Computed values

| formula | space group | case | functional | remark | highest zone-center phonon frequency [cm⁻¹] | measured |
|---|---|---|---|---|---|---|
| NaLiZrSe₃ | C2/m, no. 12 | - | PET-MAD-S 1.6 (machine-learned potential) | without LO-TO splitting | 281 | - |
| TiMoGeC₃ | P3m1, no. 156 | -1.6% equibiaxial strain in (0001) | GGA-PBEsol | without LO-TO splitting | 790 | - |
| Mg2SiO4 | P-3m1 | +2.4% uniaxial strain along [1-100] | r²SCAN | without LO-TO splitting | 980 | unstrained Mg2SiO4 (Fd-3m): highest zone-centre phonon = 834 cm⁻¹ (Raman) |
| Sn₃S₄Se₂ | C2/m, no. 12 | -1.5% axial strain in the [010] direction | HSE06+D3(BJ) | without LO-TO splitting | 341 | - |
| GeGa2O4 | Ama2 | -2% biaxial strain in the (010) plane | GGA-PBEsol | without LO-TO splitting | 815 | - |
| TiAu₂ | I4/mmm, no. 139 | +2.4% [100] uniaxial strain, lateral dimensions fixed | MACE-MPA-0 (machine-learned potential) | without LO-TO splitting | 194 | - |
| Na₂LiTaS₄ | P-42m, no. 111 | - | r²SCAN | without LO-TO splitting | 444 | - |
| CuNiGe₃O₈ | Cm, no. 8 | -0.75% equibiaxial strain in (100) | GGA-PBEsol | without LO-TO splitting | 714 | - |
| BaPdZn₂Si | I4mm, no. 107 | - | r²SCAN | without LO-TO splitting | 268 | - |
| V4GaSnC2 | P-6m2 | - | GGA-PBEsol | without LO-TO splitting | 698 | - |
| CdHfO₃ (cadmium hafnate) | R-3, no. 148 | - | r2SCAN+D3(BJ) | without LO-TO splitting | 661 | - |
| InGa₃Sb₂As₂ | Amm2, no. 38 | - | GGA-PBEsol | without LO-TO splitting | 229 | - |
| Na₂CuAs | Cmcm, no. 63 | +1% axial strain in the [001] direction | HSE | without LO-TO splitting | 287 | - |
| MnNi₂Zn₄ | R-3m, no. 166 | - | MACE-MPA-0 (machine-learned potential) | without LO-TO splitting | 239 | - |
| BaRhIrSn₂ | I-4m2, no. 119 | - | SG4 | without LO-TO splitting | 219 | - |
| Ru₂Al₃ | I4/mmm, no. 139 | +2% axial strain in the [100] direction | GGA-PBEsol | without LO-TO splitting | 414 | - |